PBE+D3(BJ) predicts that SnSSe (C2/m) (under uniaxial strain of +0.5% in the [010] direction) has a mean atomic volume of 24.3 Å^3/atom. HSE gives Sn2SeTe (P21/m) a computed direct band gap of 1.002 eV. SevenNet-l3i5 (machine-learned potential) predicts that YBiIn2O6 (P-3m1) has a bulk modulus B of 131 GPa. HSE predicts that Al3NPAs (Imm2) has a computed direct band gap of 1.232 eV. PBE+D3(BJ) predicts that Ba3ZnP2S (P4/mmm) has a lowest Γ-point phonon frequency excluding acoustic modes (imaginary reported as negative) of 24.14 1/cm. DFT-LDA predicts that ScBa2NbO6 (P4/mmm) (biaxially strained by +1.5% in the (001) plane) has a computed direct band gap of 0.599 eV. PET-OMat-S (machine-learned potential) gives Ba2LaCu3O7 (Pmmm) (biaxially strained by -3% in the (001) plane) a mean atomic volume of 13.8 Å^3/atom. GW (G₀W₀@PBEsol) gives CaZnO2 (P3m1) a computed direct band gap of 3.080 eV. PET-OMat-S (machine-learned potential) predicts that ScInN2 (P-6m2) (under uniaxial strain of +1.2% in the [0001] direction) has a mean atomic volume of 14.5 Å^3/atom. PET-OMat-S (machine-learned potential) gives NiFe (Pmmn) a mean atomic volume of 11.2 Å^3/atom. Experimentally, NiFe (P4/mmm) has a volume of 11.49 Å³/atom (diffraction). GGA-PBE gives PtCu5Al2 (R-3m) a mean atomic volume of 13.1 Å^3/atom. Tersoff (force field) gives WZ GaAs (biaxially strained by -3% in the (0001) plane) (remark: without LO-TO splitting) a top zone-centre optical mode of 366 1/cm. Measurements on GaAs (P63mc) find a highest zone-centre phonon of 267 cm⁻¹ (nanostructure, Raman scattering at room temperature). GGA-PBEsol predicts that SiGe (Pmna) (biaxially strained by -1% in the (001) plane) has a mean atomic volume of 21.2 Å^3/atom. GGA-PBEsol predicts that Ga2AlInO6 (R3) (pressure: 6 GPa) has an effective mass of electrons of 0.27 m_e. PBE+D3 predicts that InAlO3 (R-3c) has an effective mass of electrons of 0.26 m_e. GGA-PBEsol predicts that SnSi9 (R3m) has a formation energy from the elements of 0.07 eV atom⁻¹. AM05 predicts that AgPbAs (P42/mmc) has a mean atomic volume of 27.7 Å^3/atom. DFT-LDA gives As2FeAlSe6 (R3m) a net magnetization of 0.26 μ_B/atom. r²SCAN gives SnSi5C6 (C2) (+0.8% biaxial strain in the (100) plane) an effective mass of electrons of 0.29 m_e. PET-OMAD-S (machine-learned potential) gives rock-salt TiN (biaxially strained by +1.5% in the (001) plane) a lowest Γ-point phonon frequency excluding acoustic modes (imaginary reported as negative) of 492.9 1/cm. PBE+U gives SrAl2PbO6 (I-42m) (remark: doubtful: the gap is so narrow that the bands may be crossed or inverted) a computed direct band gap of 0.016 eV. rSCAN predicts that fluorite-type CoSi2 (Fm-3m) (remark: without LO-TO splitting) has a top zone-centre optical mode of 348 1/cm. GGA-PBEsol gives Hf3Ru3BiAsP (P-6) (pressure: 5 GPa) a relative volume variation of -2.524 %. HSE03 predicts that ScAuGe (F-43m) has a computed electronic band gap of 0.36 eV. GGA-PBE gives TaNbRu6 (P4/mmm) (biaxially strained by -1.6% in the (001) plane) a DOS within ~0.2 eV of EF of 1.092 states/eV per atom. DFT-LDA predicts that TiMoS2Te2 (P-6m2) (biaxially strained by +0.75% in the (0001) plane) has a computed electronic band gap of 0.00 eV. GGA-PBEsol gives HfGe2SiO8 (Pm) (biaxially strained by +0.8% in the (001) plane) a strain-induced change in total energy of 1.441 meV per atom and an average in-plane normal stress (+ tensile, − compressive) of 2.944 GPa. GGA-PBE predicts that VZr2CN2 (P3m1) has a DOS within ~0.2 eV of EF of 0.420 states/eV per atom, a polarization-averaged intraband plasma energy of 4.157 eV, an in-plane Drude plasma frequency of 4.378 eV, an intraband plasma energy for polarisation parallel to the c axis of 3.673 eV, a (ρλ)_avg over directions of 12.66 10⁻¹⁶ Ω m² and a product of resistivity and electron mean free path in the ab plane of 11.04 10⁻¹⁶ Ω m². GGA-PBE predicts that Si5Ge7N16 (P1) (remark: doubtful) has a hole effective mass mh* harmonically averaged over directions of 1.472 m_e. MACE-MPA-0 (machine-learned potential) gives Sr2TiPbO6 (P4/mmm) (remark: without LO-TO splitting) a top zone-centre optical mode of 721 1/cm. GGA-PBEsol gives Pb4SSe2Te (C2/m) a formation energy from the elements of -0.48 eV atom⁻¹. PET-MAD-S 1.6 (machine-learned potential) predicts that Cu3Ni (I4/mmm) (under uniaxial strain of +1% in the [100] direction) has a mean atomic volume of 11.2 Å^3/atom.